DFT results

| Formula | Space group | Case | Method | Remark | Highest-frequency Γ mode without LO–TO splitting [cm^-1] | lab value |
|---|---|---|---|---|---|---|
| orthorhombic NbHfO4 | Cmmm | - | MACE-MPA-0 (machine-learned potential) | without LO-TO splitting | 637 | - |
| wurtzite indium antimonide | P6$_3$mc, #186 | - | PBE | without LO-TO splitting | 168 | InSb (zincblende, F-43m): highest zone-centre phonon = 179.6 cm⁻¹ (300 K, polarized micro-Raman) |
| BaAl2SnO6 | R32 | - | rigid-ion Morse (force field) | without LO-TO splitting | 847 | - |
| NbZr3Se8 | Pmm2 | - | GFN1-xTB (tight binding) | doubtful: it relaxed to a cell whose proportions differ from the given one's by over 8%; without LO-TO splitting | 247 | - |
| ZrSe2 | P-3m1 | - | MACE-MPA-0+D3(BJ) (machine-learned potential) | without LO-TO splitting | 228 | - |
| Co$_4$HfAl$_3$ | Im$\bar{3}$m, #229 | - | PET-OMat-S (machine-learned potential) | without LO-TO splitting | 346 | - |
| La$_2$NiSiTe$_6$ | P4/mmm, #123 | - | PET-OMat-S (machine-learned potential) | without LO-TO splitting | 249 | - |
| Ca$_3$Hf$_3$Pb$_2$C$_2$ | P$\bar{4}$m2, #115 | - | PET-MAD-S 1.6 (machine-learned potential) | without LO-TO splitting | 623 | - |
| ZrSiC$_2$ | P6$_3$mc, #186 | - | MACE-MPA-0 (machine-learned potential) | without LO-TO splitting | 659 | - |
| strontium nitride iodide | R$\bar{3}$m, #166 | - | PBEsol | without LO-TO splitting | 351 | - |
| K$_6$HgTe$_4$ | P6$_3$mc, #186 | - | PET-MAD-S 1.6 (machine-learned potential) | without LO-TO splitting | 145 | - |
| SnMoTeO$_8$ | P3m1, #156 | - | PBE+D3(BJ) | without LO-TO splitting | 984 | - |
| NiRuAl$_2$ | P4/mmm, #123 | - | PBEsol | without LO-TO splitting | 386 | - |
| MoP | P-6m2 | -2% uniaxial strain along [11-20] | PBEsol | without LO-TO splitting | 418 | unstrained MoP (P-6m2): highest zone-centre phonon = 409 cm⁻¹ (single crystal, Raman at room temperature) |
| zincblende gallium antimonide | F$\bar{4}$3m, #216 | constrained to the AlSb lattice | PET-OMat-S+D3(BJ) (machine-learned potential) | without LO-TO splitting | 219 | GaSb (F-43m): highest zone-centre phonon = 226 cm⁻¹ (by Raman scattering, on a bulk sample) |
| 1T-titanium ditelluride | - | - | rVV10 | without LO-TO splitting | 249 | - |
| zincblende cadmium sulfide | F$\bar{4}$3m, #216 | uniaxial strain ∥ [111]: +2% | Stillinger-Weber (force field) | without LO-TO splitting | 379 | CdS (F-43m): highest zone-centre phonon = 246 cm⁻¹ (film, 4.1 nm, 100 K, in situ resonant Raman) |
| CuFeMnO$_4$ | Imma, #74 | - | PET-OMat-S (machine-learned potential) | doubtful: it relaxed to a cell whose proportions differ from the given one's by over 8%; without LO-TO splitting | 567 | - |
| Ca$_3$ZnSe$_4$ | Pm$\bar{3}$m, #221 | - | PBEsol | without LO-TO splitting | 227 | - |
| NaGa$_4$ | I4/mmm, #139 | uniaxial strain ∥ [001]: -0.5% | AM05 | without LO-TO splitting | 259 | - |
| KLuSTe | R3m | on the lattice of KLaSTe | PBE | without LO-TO splitting | 185 | - |
| ordered Sn$_{0.25}$Ge$_{0.375}$Si$_{0.375}$ | Cm, #8 | - | GFN1-xTB (tight binding) | without LO-TO splitting | 435 | - |
| ordered Ga$_{0.25}$Al$_{0.75}$As$_{0.75}$Sb$_{0.25}$ | R3m, #160 | - | PBEsol | without LO-TO splitting | 371 | - |
| ordered Hf$_{0.5}$Zr$_{0.25}$Ti$_{0.25}$O$_2$ | P$\bar{4}$2m, #111 | - | PET-OMat-S (machine-learned potential) | without LO-TO splitting | 724 | - |
| Pb4MoWCr2O12 | I4/mmm | - | MACE-MPA-0 (machine-learned potential) | not the ground state; without LO-TO splitting | 842 | - |
| ordered Ta$_{0.5}$Nb$_{0.5}$P | Imm2, #44 | under biaxial strain of +3% in the (001) plane, other dimensions fixed | PET-OMAD-S (machine-learned potential) | without LO-TO splitting | 357 | - |
| TaVN2 | P-6m2 | -2% biaxial strain in the (0001) plane | PBEsol | without LO-TO splitting | 676 | - |
| InAl7P5As3 | Cm | - | GFN1-xTB (tight binding) | without LO-TO splitting | 412 | - |
| titanium disulfide | - | sheet, constrained to the TiSe$_2$ lattice | PET-MAD-S 1.6 (machine-learned potential) | without LO-TO splitting | 349 | - |
| LiC | Immm, #71 | biaxially strained by +1.2% in the (001) plane | PBEsol | without LO-TO splitting | 1878 | unstrained LiC (Immm): highest zone-centre phonon = 1872 cm⁻¹ (powder, Raman at room temperature) |
| PtSSe | - | sheet | PBEsol | without LO-TO splitting | 320 | - |
| ordered In$_{0.5}$Al$_{0.5}$Sb | P3m1, #156 | under +5.4% shear between [11$\bar{2}$0] and [0001] | PET-OMat-S (machine-learned potential) | without LO-TO splitting | 288 | - |